DFT results

In experiments on RbN3 (I4/mcm), a = 6.31 Å (diffraction). We ran r2SCAN on alpha-rubidium azide in I4/mcm, No. 140 and found that its lattice constant a is 6.306 Å and its lattice constant c is 7.453 Å.